First-principles data

compound  space group  method  remark  result  experiment
Bi$_4$O$_3$(BO$_3$)$_2$  P2$_1$/c  r²SCANh  of the electrons alone, at long wavelengths  RI 2.18; optical anisotropy Δn 0.0432  -
cubic boron arsenide  F$\bar{4}$3m  r²SCAN+rVV10  -  bulk elastic modulus 143 GPa  bulk modulus = 148 GPa (zinc blende)